| Compound | Symmetry | Case | Method | Remark | Result | measured |
|---|---|---|---|---|---|---|
| rhombohedral Zn7S4Se3 | R3m | R3m order with 29% unlike pairs | PBEsol | - | formation energy from the elements -0.7 eV per atom | - |
| tetragonal Ni3Fe2Mn | P4/mmm | +1% biaxial strain in the (001) plane, other dimensions held | rSCAN | - | density of states N(E) averaged over approximately E_F ± 0.2 eV 0.544 states/eV per atom; spin polarization around the Fermi energy -44.54 %; maximum atom-resolved spin moment 3.459 Bohr magnetons | - |
| GeO2 | Pa-3 | at 12 GPa | rigid-ion Morse (force field) | without LO-TO splitting | highest Γ-point phonon frequency 953 cm⁻¹ | GeO2 (rutile-type, P42/mnm) at ambient pressure: highest zone-centre phonon 873 cm⁻¹ (300 K, micro-Raman spectroscopy) |
| tetragonal gold | I4/mmm | - | PBE | - | density of states N(E) averaged over approximately E_F ± 0.2 eV 0.280 states/eV per atom; mean Fermi speed 14.00 10⁵ m/s | - |